At the PBEsol level, Co3 Ni2 Pt1 (P4/mmm, tetragonal) (at the lattice parameters of PtNi2Al3) (remark: without LO-TO splitting) shows an ω_max(Γ) of 205 cm-1. According to PBEsol, C3 Si2 Zr1 (Imm2, orthorhombic) (uniaxial strain ε = -3% along [010]) has a computed lowest direct bandgap of 0.426 eV. At the PET-OMat-S (machine-learned potential) level, Nb2GeC MAX phase (P63/mmc, hexagonal) (remark: without LO-TO splitting) shows an ω_max(Γ) of 597 cm-1. At the r²SCAN+rVV10 level, In1 Ni5 Te1 (P4/mmm, tetragonal) shows a density of states N(E) averaged over approximately EF ± 0.2 eV of 0.563 states/eV per atom. According to r2SCAN, Ba1 Cl1 I3 Sr1 (R3m, rhombohedral) (remark: doubtful: the cell and its end members may not have kept one structure) has a BaSrCl4–BaSrI4 mixing energy (R-3m endmembers as reference) of 54.00 meV/atom. At the HISS+SOC level, C1 La3 Sn1 (Pm-3m, cubic) shows a density of states N(E) averaged over approximately EF ± 0.2 eV of 0.392 states/eV per atom. According to r2SCAN, NbPdGe (I4mm) has a ρ0λ within the basal plane of 9.569 10⁻¹⁶ Ω m² and a bulk resistivity × MFP, c direction of 27.40 10⁻¹⁶ Ω m². According to PBEsol, In1 Mn1 (Pm-3m, cubic) (remark: not the ground state) has a net magnetization of 1.60 μB per atom. At the PBEsol level, I6 La1 Na2 Rb1 (R3, rhombohedral) shows a volume per atom of 43.0 Å^3/atom. According to r2SCAN, CsRb2Au3 (P4/mmm) has a wavenumber of the lowest-lying optical phonon at the Brillouin zone centre (negative if imaginary) of 30.53 cm-1. According to LDA, O1 S3 Y4 (Cmmm, orthorhombic) (remark: doubtful: the average over energy may be far from the value at the Fermi level itself, and can even change the other way) has a density of states N(E) averaged over approximately EF ± 0.2 eV of 0.357 states/eV per atom. According to r²SCAN+D4, SrZnO2 (P3121) has a wavenumber of the lowest-lying optical phonon at the Brillouin zone centre (negative if imaginary) of 46.07 cm-1, a relative permittivity εr (electronic contribution, averaged over directions) of 3.636, a polarization-averaged long-wavelength refractive index of 1.907 and a birefringence (ne − no) of 0.005. At the r2SCAN level, Ti6InPb (Pm-3) shows a bulk modulus B0 of 116 GPa. At the r2SCAN level, zircon-type ScVO4 shows a volume per atom of 11.8 Å^3/atom. In the lab, ScVO4 (I41/amd) shows a volume of 11.72 Å³/atom (diffraction). According to HSE06, Al1 As2 B4 P3 (R3m, rhombohedral) (pressurized to 1.5 GPa) has a computed lowest direct bandgap of 2.511 eV. At the PET-OMAD-S (machine-learned potential) level, As1 Ga3 In1 N3 (P3m1, trigonal) shows a formation enthalpy of -0.17 eV atom⁻¹. At the rVV10 level, Al1 In1 Te3 (Cmc21, orthorhombic) shows a wavenumber of the lowest-lying optical phonon at the Brillouin zone centre (negative if imaginary) of 22.79 cm-1. At the r2SCAN level, In2Au4SbBi (Fmmm) (remark: doubtful) shows a density of states N(E) averaged over approximately EF ± 0.2 eV of 0.444 states/eV per atom. At the PBEsol level, ordered In0.5Ga0.5Sb (P3m1, trigonal) (remark: without LO-TO splitting) shows an ω_max(Γ) of 204 cm-1. At the TPSS level, H2 Li1 O3 P1 S1 (Cm, monoclinic) (remark: doubtful: it includes the strain energy of another functional's geometry) shows a formation enthalpy of -1.40 eV atom⁻¹. At the PBEsol level, Ga2Al2BAs5 (R3m) shows a volume per atom of 20.9 Å^3/atom. At the DD-RSH-CAM level, K2LiSb (F-43m) shows a computed VBM–CBM gap of 1.69 eV. At the HSE06 level, Al1 Ga6 N7 (I-4m2, tetragonal) shows a computed lowest direct bandgap of 3.321 eV. According to PBEsol, Br1 Lu3 O4 (P4/mmm, tetragonal) has an electron effective mass m* of 0.33 m_0.